DFT results

At the GW (G0W0@PBE) level, GaAlAsSb (P3m1) (-1.6% biaxial strain in the (0001) plane) shows a theoretical band gap of 0.90 eV.

According to HSE06@PBE, tetragonal ordered CdSe0.5Te0.5 (P-4m2) has a theoretical band gap of 1.24 eV.

At the r²SCAN level, hexagonal CdS (cadmium sulphide) (P6_3/mmc) shows a theoretical band gap of 1.16 eV. In experiments on CdS (wurtzite, zincblende), the band gap is 2.42 eV (300 K, direct).

At the r²SCAN+D3(BJ) level, tetragonal SnZnO2 (P4mm) shows a theoretical band gap of 1.75 eV.

At the SCAN level, Fe (I4/mmm) shows a theoretical band gap of 0.00 eV. In experiments on Fe (Im-3m), the band gap is 0 eV (a metal, no gap).

At the PBE level, InAlAs2 (Pmn21) shows a theoretical band gap of 0.35 eV.

According to r²SCAN+rVV10, orthorhombic Ru3Ir (Pmm2) has a theoretical band gap of 0.00 eV.

According to PBEsol, trigonal InYAl4N6 (P3m1) has a theoretical band gap of 1.52 eV.

At the PBE level, PbSi3C3Sn (Pmm2) shows a theoretical band gap of 0.00 eV.

At the HSE06@PBE level, orthorhombic BiSbSe3 (Pnma) (-3% uniaxial strain parallel to [010]) shows a theoretical band gap of 1.10 eV.

According to HSE06, rhombohedral SrSc2TiO6 (R32) has a theoretical band gap of 3.48 eV.

According to HSE06, orthorhombic BN (boron nitride) (Fmm2) (at 3 GPa) has a theoretical band gap of 4.21 eV. Experimentally, BN (hexagonal, P63/mmc) at ambient pressure has a band gap of 6.0 eV.

At the PBEsol level, rhombohedral ScAlO3 (scandium aluminate) (R32) (+1.5% uniaxial strain parallel to [0001]) shows a theoretical band gap of 4.43 eV.

According to HSE06@PBE, rhombohedral GaS (gallium(II) sulfide) (R-3m) (-2% uniaxial strain parallel to [1-100]) has a theoretical band gap of 2.24 eV. As measured, GaS (3-layer polytype, R-3m) has a band gap of 2.55 eV (film, room-temperature photoluminescence).

At the r²SCAN level, orthorhombic Ta2VC3 (Immm) (biaxially strained by -1.2% in the (001) plane) shows a theoretical band gap of 0.00 eV.

At the HSE06 level, trigonal Ge2Sc2Te5 (P-3m1) shows a theoretical band gap of 1.04 eV.

According to LDA, trigonal InBNSb (P3m1) has a theoretical band gap of 0.00 eV.

According to PBE+D3(BJ), orthorhombic SrGa2In2 (Imm2) has a theoretical band gap of 0.00 eV.

According to PBE, rock-salt tin monophosphide (Fm-3m) (+4.5% uniaxial strain parallel to [001]) has a theoretical band gap of 0.00 eV.

At the r²SCAN+D3(BJ) level, chlorargyrite (silver chloride) shows a theoretical band gap of 1.43 eV. When it is measured, the band gap is 3.2 eV (298 K).

According to HSE06@PBE, rhombohedral MgSiO3 (magnesium metasilicate) (R32) has a theoretical band gap of 6.79 eV. In experiments on MgSiO3 (enstatite, Pbca), the band gap is 8.8 eV (300 K, normal-incidence specular reflectance).

At the PBEsol level, VSn3S8 (P2/m) shows a theoretical band gap of 0.00 eV.

According to LDA, tetragonal HfZr2CN2 (I4mm) has a theoretical band gap of 0.00 eV.

At the HSE06@PBE level, tetragonal SnCdO2 (P4mm) shows a theoretical band gap of 1.06 eV.

At the LAK level, Cr3Si-type Nb3Pt (biaxially strained by +2% in the (001) plane) shows a theoretical band gap of 0.00 eV. Experiment gives unstrained Nb3Pt (A15, Pm-3n) a band gap of 0 eV (a metal, no gap).

According to PBE+D3(BJ), a freestanding sheet of ordered InTe0.5Se0.5 has a theoretical band gap of 1.18 eV.

At the SCAN level, trigonal InGaSbAs (P3m1) shows a theoretical band gap of 0.00 eV.

At the PBE+D3(BJ) level, rhombohedral InGaO3 (R-3c) shows a theoretical band gap of 1.22 eV. Measurements on InGaO3 (β-Ga2O3 type, C2/m) find a band gap of 3.3 eV (approximate).

At the r²SCAN0 level, AgNO3 (R3m) shows a theoretical band gap of 4.41 eV.

At the PBE level, hexagonal MgCo6Si6 (P6/mmm) shows a theoretical band gap of 0.00 eV.

According to PBEsol, orthorhombic dicobalt phosphide (-0.75% uniaxial strain parallel to [001]) has a theoretical band gap of 0.00 eV.

According to r²SCAN, Ta4WVC6 (P3m1) (-3.6% biaxial strain in the (0001) plane) has a theoretical band gap of 0.00 eV.